Simulation summary

[LAK] HfSc2N3 (space group I4/mmm): atomic volume = 11.6 Å³/atom
[r2SCAN+rVV10] Bi18GdSb5Se36 (space group Pm): atomic volume = 28.9 Å³/atom
[PBEsol] Cu2Pt2Ir (space group P21/m): atomic volume = 13.6 Å³/atom
[r2SCAN] Re5B6 (space group P63/mmc): atomic volume = 10.1 Å³/atom
[r2SCAN] K2PdC2 (space group P-3m1): atomic volume = 23.8 Å³/atom
[r2SCAN] In2Pt (space group Fm-3m): atomic volume = 21.9 Å³/atom; vs experimental value: volume = 21.37 Å³/atom (diffraction)
[PBE0] MnLi14N5 (space group Cmmm): atomic volume = 10.9 Å³/atom
[r2SCAN] beta-UO6S: atomic volume = 16.1 Å³/atom; vs experimental value: volume = 15.08 Å³/atom (diffraction)
[r2SCAN] TiLaBaN3 (space group C2/c): atomic volume = 17.6 Å³/atom
[r2SCAN+rVV10] Bi3SbS6 (space group Pm): atomic volume = 25.9 Å³/atom
[r2SCAN+U] In2Ba2O5 (space group Pnma): atomic volume = 17.0 Å³/atom; vs experimental value: In2Ba2O5 (Ima2): volume = 16.97 Å³/atom (diffraction)
[r2SCAN] BiAu17Ag9 (space group Imm2): atomic volume = 17.9 Å³/atom